Calculated properties

[DFT (LDA)] L12 Pd3Sn (#221), (001) in-plane biaxial strain of -2%: V/N = 15.1 Å3/atom; vs experiment: unstrained Pd3Sn (Pm-3m): volume 15.61 Å³/atom (diffraction)
[DFT-PBEsol] SrSnP2O8 (C2/m) (remark: doubtful): hole effective mass m_h* harmonically averaged over directions = 2.070 m_0
[DFT-PBEsol] AlScGe2O7 (C2): lowest optical phonon frequency at Γ (imaginary shown as negative) = 37.84 cm^-1
[DFT-HSE06] PbGeSi (#164), (0001) in-plane biaxial strain of -1.2%: theoretical energy band gap = 0.00 eV
[DFT-PBEsol] Ca4Co3Ir3Pb2 (#166), (0001) in-plane biaxial strain of +1%: V/N = 18.9 Å3/atom
[DFT (LDA)] Sc4Ag2LiAl (#166): mean density of states in a window of roughly ±0.2 eV centred on E_F = 1.160 states/eV per atom
[TASK] Pb2CoTeO6 (#148), under uniaxial strain of +3.6% in the [0001] direction: maximum atom-resolved spin moment = 2.702 μB; vs experiment: unstrained Pb2CoTeO6 (monoclinic ordered double perovskite, P21/c): ordered moment 2.43 μB (for Co, 5 K, neutron powder diffraction)
[PET-OMat-S (machine-learned potential)] AgNiCuAl (#47): bulk modulus = 135 GPa
[r2SCAN+D3(BJ)] Ti3STe5 (P3m1): mean density of states in a window of roughly ±0.2 eV centred on E_F = 0.403 states/eV per atom
[PBEsol+SOC] Fe3In (#194), magnetic ordering: UUD: mean density of states in a window of roughly ±0.2 eV centred on E_F = 1.468 states/eV per atom, maximum atom-resolved spin moment = 2.295 μB, largest orbital moment magnitude on any atom = 0.091 μB, relative energy ΔE (FM start = 0) = 259.5 meV per Fe atom
[DFT-r2SCAN] In8AlGaAs10 (#8), under uniaxial strain of -2% in the [010] direction: longest center-to-vertex distance in the As coordination polyhedron = 2.641 angstrom, average Poisson strain = 0.531 %
[DFT-PBEsol] hexagonal beta-CuCNS: hole effective mass m_h* harmonically averaged over directions = 0.717 m_0
[DD-PBE0] SnBrI (#62), +1.5% equibiaxial strain in (001), other strain components zero: theoretical energy band gap = 3.20 eV
[LAK] Y2InGaAl3Sb7 (#8) (remark: doubtful: it includes the strain energy of another functional's geometry): heat of formation = -0.31 eV atom⁻¹
[DFT-r2SCAN] SrCuSb2 (P4/nmm), on the lattice of CaCuSb2: average nearest-neighbor distance ⟨d_NN⟩ = 2.882 angstrom, average Sr-site bond length (12 nearest neighbors) = 3.318 angstrom
[DFT-HSE06] InGaS3 (#169), under uniaxial strain of -4.5% in the [0001] direction: theoretical energy band gap = 3.27 eV; vs experiment: unstrained InGaS3 (P61): band gap 2.73 eV (imaging spectroscopic ellipsometry)
[mBJ] YTaO4 (P-4m2), on the lattice of BiTaO4: theoretical smallest valence-to-conduction band gap at the same k-point = 3.949 eV; vs experiment: unstrained YTaO4 (C2/c): band gap 5.0 eV (transmittance)
[DFT-r2SCAN] Cd2Mg4Se3Te3 (#156) (remark: without LO-TO splitting): highest phonon wavenumber at q = 0 (without LO–TO splitting) = 314 cm^-1
[MACE-MPA-0 (machine-learned potential)] Zr4CrC2N3 (#107) (remark: not the ground state; without LO-TO splitting): highest phonon wavenumber at q = 0 (without LO–TO splitting) = 694 cm^-1
[SevenNet-0+D3(BJ) (machine-learned potential)] Ga4GeSb2Te (#42), ordered variant in Fmm2: heat of formation = -0.10 eV atom⁻¹
[PET-OMat-S (machine-learned potential)] V3MoAl2C2 (P3m1): heat of formation = -0.47 eV atom⁻¹
[DFT-HSE06] Ruddlesden-Popper Ba2SnO4, under uniaxial strain of +1% in the [110] direction: theoretical smallest valence-to-conduction band gap at the same k-point = 4.748 eV, optical transition energy (median) = 10.48 eV, strain-induced change in total energy = 0.683 meV/atom, axial stress under uniaxial loading (tensile positive) = 1.519 GPa
[PET-OMat-S (machine-learned potential)] Ta3Ti2W3 (#71): bulk modulus = 190 GPa
[DFT-PBEsol] Fe5Ni6Al (#71): lattice parameter a = 3.531 angstrom, cell parameter along the b axis = 7.030 angstrom, c-axis lattice parameter = 10.53 angstrom, mass density = 8.361 g/cm3, average nearest-neighbor distance ⟨d_NN⟩ = 2.446 angstrom, shortest bond length from Ni to its first coordination sphere = 2.422 angstrom
[r2SCAN+rVV10] SrMgPF (#129): stiffness matrix element C33 = 81.87 GPa, stiffness matrix element C44 = 32.35 GPa, isotropic Poisson ratio (VRH) = 0.248, polycrystalline longitudinal sound velocity = 5.571 km/s, polycrystalline transverse sound velocity = 3.226 km/s, Debye characteristic temperature from elastic data = 395.6 K
[DFT-r2SCAN] Cd2Pb2Se3Te (#156), with the lattice vectors of Cd2Hg2Se3Te: average nearest-neighbor distance ⟨d_NN⟩ = 2.677 angstrom, average Pb-site bond length (4 nearest neighbors) = 2.824 angstrom
[MS-PBEl] MnFePtCo (#44): theoretical energy band gap = 0.00 eV
[DFT-PBEsol] MnRhNiGa (#47): V/N = 12.7 Å3/atom
[PET-OMAD-S (machine-learned potential)] α′-Ag3In: V/N = 17.8 Å3/atom; vs experiment: volume 17.79 Å³/atom (diffraction)
[DFT-HSE06] Mg2SiO4 (#12): threshold energy for strong absorption (10 per micrometer) = 7.410 eV, reflectance R at λ = 589 nm = 6.577 %, n at 589 nm = 1.690, imaginary part of the refractive index at 589 nm = 0.000, n at 193 nm = 1.921, imaginary part of the refractive index at 193 nm = 0.040; vs experiment: Mg2SiO4 (forsterite): refractive index 1.67 (at 589 nm, single value for birefringent crystal)
[rVV10] CCl3F3Si (#12): V/N = 20.2 Å3/atom; vs experiment: volume 21.24 Å³/atom (diffraction)
[DFT-r2SCAN] Co2HfGe2 (#139): mean density of states in a window of roughly ±0.2 eV centred on E_F = 0.522 states/eV per atom